PBE gives tetragonal Al<sub>6</sub>NbTi in P4/mmm an enthalpy of formation of -0.4 eV atom⁻¹.
PET-OMat-S (machine-learned potential) predicts that GaAlAsSb in R3m (-1% biaxial strain in the (0001) plane) (remark: without LO-TO splitting) has a top zone-centre optical mode of 348 cm^-1.
PBEsol predicts that InScZnO4 in R3m has a lattice parameter a of 3.401 Å, a c lattice constant of 26.43 Å, a ρ of 5.443 g/cm³, a nearest-neighbor distance averaged over all atoms of 2.029 Å, a shortest Zn–neighbor distance in the first coordination shell of 1.970 Å and a maximum first-shell bond length around zinc of 2.036 Å.
PBEsol gives monoclinic PdPtIr<sub>2</sub>Si<sub>4</sub> in Pm (+1.6% biaxial strain in the (001) plane) an average volume per atom of 15 A^3/atom.
When TaPbSe2 (P-6m2) at ambient pressure is measured, the volume is 23.96 Å³/atom (diffraction). r2SCAN gives TaPbSe2 in P-6m2 (at 2 GPa) an average volume per atom of 24 A^3/atom.
SevenNet-0 (machine-learned potential) predicts that trigonal In<sub>3</sub>TlAs<sub>4</sub> in P3m1 has an average volume per atom of 30 A^3/atom.
PBEsol predicts that hexagonal AlBiSc<sub>2</sub>O<sub>6</sub> in P-6m2 has an enthalpy of formation of -2.6 eV atom⁻¹.
MACE-MPA-0 (machine-learned potential) gives monoclinic ordered In<sub>0.75</sub>Ga<sub>0.25</sub>Sb in Cm an enthalpy of formation of -0.1 eV atom⁻¹.
LDA gives Cd2SeTe in R3m an average volume per atom of 30 A^3/atom.
rigid-ion Morse (force field) gives trigonal ordered Mg<sub>0.5</sub>Zn<sub>0.5</sub>O in P3m1 (+1% biaxial strain in the (0001) plane) a strain energy per atom of 1.024 meV atom⁻¹ and a mean in-plane stress σ<sub>∥</sub> (positive = tensile) of 1.340 GPa.
PBEsol predicts that MgZn2S3 in P3m1 has a static dielectric constant of 8.
In experiments on TiSrO3 (Pm-3m) at ambient pressure, the band gap is 3.2 eV (powder, photoelectrochemical photocurrent spectrum). GW (G0W0@PBE) predicts that tausonite (TiSrO<sub>3</sub>) (at 6 GPa) has a calculated VBM–CBM gap of 3.4 eV.